With rev-vdW-DF2, we obtain for rhombohedral GeSe a lattice constant a of 3.957 Å, a unit cell dimension c of 10.19 Å, a density of 5.464 g/cm^3, an average nearest-neighbor distance ⟨d_NN⟩ of 2.671 Å and a shortest interatomic distance involving Ge of 2.671 Å. Measurements on it find c = 10.01 Å (powder XRD). Measurements on GeSe (orthorhombic, Pnma) find a density of 5.6 g/cm³ (298 K).